Calculated properties

Sr2ZnO3 (space group Pnma) (-1% biaxial strain in the (100) plane) was studied in MACE-MPA-0 (machine-learned potential), where its energy relative to the unstrained structure equals 1.331 meV per atom and its mean biaxial stress (tension positive) equals -1.442 GPa.

Within HSE06, SnGaAg (space group Fmmm, No. 69) is found to have a formation enthalpy of 0.09 eV/atom.

Si$_{3}$C (space group Imm2, No. 44) (-1.5% biaxial strain in the (001) plane) was studied in PBEsol, where its volume equals 14.4 Å3/atom.

Ni$_{2}$HfMg (space group Cmmm, No. 65) was studied in r²SCAN+rVV10, where its volume equals 15.0 Å3/atom.

Within MACE-MPA-0 (machine-learned potential), MnFeNi4Cu2N2 (space group I4/mmm) (remark: not the ground state) is found to have a transverse elastic wave velocity in the polycrystal of 3.191 km s⁻¹ and a θ$_{D}$ from the mean sound velocity of 480.1 K.

Within PBEsol, ordered Hf$_{0.5}$Ti$_{0.5}$Ir$_{2}$Zn (space group P4/mmm, No. 123) (remark: doubtful) is found to have a basal-plane resistivity due to electron-phonon scattering at 300 K of 13.36 μΩ cm, a phonon-limited resistivity along the c axis at 300 K of 10.92 μΩ cm, an EPC constant λ of 0.045 and an electron MFP at 300 K of 59.07 nm.

Na2LiInBr4Cl2 (space group P1) was studied in r2SCAN, where its formation enthalpy equals -1.66 eV/atom.

Within HSE06, TiSc$_{2}$SrO$_{6}$ (space group P$\bar{3}$m1, No. 164) (on the lattice of SrSc2HfO6) is found to have a calculated E$_{gap}$ of 3.11 eV.

Within PBEsol, In$_{3}$PtLa (space group I4mm, No. 107) (+2% biaxial strain in the (001) plane, other dimensions held) is found to have a DOS within ~0.2 eV of E$_{F}$ of 0.508 states/eV per atom.

Within PBEsol, La3LuS6 (space group P3m1) is found to have a hole effective mass (harmonic mean over directions) of 0.474 m_0, a Hill shear modulus of 18.90 GPa, a modulus of elasticity (Hill average) of 51.68 GPa, an elastic constant C$_{11}$ of 101.9 GPa and an elastic constant C$_{12}$ of 70.56 GPa.

Within r2SCAN, ordered InP$_{0.2}$Sb$_{0.8}$ (space group R3m, No. 160) is found to have a volume of 33.3 Å3/atom.

Within r2SCAN, GaPd$_{2}$Y (space group Fm$\bar{3}$m, No. 225) is found to have a DOS within ~0.2 eV of E$_{F}$ of 0.479 states/eV per atom, an average electron speed at the Fermi level of 6.964 10⁵ m/s, an isotropically averaged Drude plasma energy of 5.880 eV and a product of resistivity and electron mean free path, averaged over directions of 10.23 10⁻¹⁶ Ω m².

Be2Zn3CdS4Te2 (space group P1) was studied in PBEsol, where its formation enthalpy equals -0.65 eV/atom.

Within DD-PBE0, In$_{2}$Sc$_{2}$YN$_{5}$ (space group Cm, No. 8) (+1.5% biaxial strain in the (001) plane) is found to have a calculated E$_{g}$^dir of 2.159 eV.

Cu$_{3}$TlS$_{2}$ (space group P$\bar{3}$m1, No. 164) was studied in r2SCAN, where its lattice thermal conductivity at 300 K, averaged over x, y and z equals 0.857 W m⁻¹ K⁻¹, its lattice contribution to the thermal conductivity normal to the c axis at 300 K equals 1.075 W m⁻¹ K⁻¹, its κ$_{ph}$ ∥ c at 300 K equals 0.420 W m⁻¹ K⁻¹ and its average lattice thermal conductivity of the isotopically pure crystal at 300 K equals 0.860 W m⁻¹ K⁻¹.

Within PBEsol, RbGaBr2Cl (space group P-1) is found to have an orientationally averaged electronic relative permittivity ε$_{r}$,∞ of 2.978 and a direction-averaged n(0) of 1.726.

Within LDA, TiSrBaS$_{4}$ (space group P2$_{1}$/m, No. 11) (remark: doubtful: it includes the strain energy of another functional's geometry) is found to have a formation enthalpy of -2.07 eV/atom.

Within PBEsol, Ti$_{4}$C$_{5}$ (space group I4/m, No. 87) is found to have a formation enthalpy of -0.05 eV/atom.

Within MACE-MPA-0 (machine-learned potential), GaRuMg (space group Cmcm, No. 63) (remark: without LO-TO splitting) is found to have a highest optical phonon frequency at Γ of 323 cm-1.

Within r2SCAN, ErCsS$_{2}$ (space group R$\bar{3}$m, No. 166) is found to have a volume of 28.7 Å3/atom.

Within r2SCAN, MnRu$_{2}$Nb (space group Fm$\bar{3}$m, No. 225) is found to have a spin polarisation of the electronic states near the Fermi level of 62.74 %, a max. Γ phonon freq. (computed cell) of 255.3 cm-1 and a largest local magnetic moment (spin contribution) of 3.862 μ_B.

Within BEEF-vdW, Zn$_{2}$Mo (space group R$\bar{3}$m, No. 166) is found to have a DOS within ~0.2 eV of E$_{F}$ of 0.566 states/eV per atom and an average electron speed at the Fermi level of 4.784 10⁵ m/s.

Within r²SCAN+D3(BJ)-ATM, ordered Sn$_{0.6}$Si$_{0.2}$Ge$_{0.2}$ (space group R3m, No. 160) is found to have an enthalpy of mixing ΔH$_{mix}$ from the R3m end members Sn$_{3}$Ge$_{2}$ and Sn$_{3}$Si$_{2}$ of 2.628 meV per atom.

Within r2SCAN, CaZrPbO5 (space group P-1) is found to have a low-frequency dielectric constant of 30.9.

Within HSE06, Na3LiSr2O4 (space group Cm) (remark: doubtful: it includes the strain energy of another functional's geometry) is found to have an enthalpy of mixing ΔH$_{mix}$ from the P$\bar{3}$m1 end members Na$_{2}$SrO$_{2}$ and Li$_{2}$SrO$_{2}$ of 21.89 meV per atom.

Within BEEF-vdW, Na4Cl3Br (space group Pm-3m) is found to have a formation enthalpy of -1.91 eV/atom.

epsilon-InSe (space group P$\bar{6}$m2, No. 187) (-3% uniaxial strain along [0001]) was studied in HSE06+D3, where its calculated E$_{gap}$ equals 0.97 eV. As measured, unstrained InSe (P-6m2) has a band gap of 1.31 eV (4 K, near-band-edge photoluminescence peak).

ordered Hf$_{0.5}$Zr$_{0.5}$RuSb (space group P$\bar{4}$m2, No. 115) (+2.4% uniaxial strain along [110]) was studied in optB88-vdW, where its DOS within ~0.2 eV of E$_{F}$ equals 1.369 states/eV per atom, its energy relative to the unstrained structure equals 5.843 meV per atom and its uniaxial normal stress (compression negative) equals 3.188 GPa.

Within PBEsol, InAu$_{2}$Ca (space group I4/mmm, No. 139) is found to have a DOS within ~0.4 eV of E$_{F}$ of 0.366 states/eV per atom and a max. Γ phonon freq. (computed cell) of 207.9 cm-1.

Rb2Na2TiSe4 (space group C222) was studied in PET-MAD-S 1.6+D3(BJ) (machine-learned potential), where its volume equals 32.4 Å3/atom.

Within MACE-MPA-0 (machine-learned potential), Cs2Sn2Cl5I (space group Amm2) (+2% biaxial strain in the (001) plane, other dimensions held) (remark: without LO-TO splitting) is found to have a highest optical phonon frequency at Γ of 256 cm-1.

TiW$_{2}$ (space group Cmmm, No. 65) was studied in EAM (force field), where its volume equals 16.4 Å3/atom.